DFT results

| Formula | Symmetry | Functional | Volume [Å³/atom] | expt. |
|---|---|---|---|---|
| Ca-Pt-Al compound CaPtAl | Pnma | r²SCAN | 19.9 | volume = 19.82 Å³/atom (293 K, diffraction) |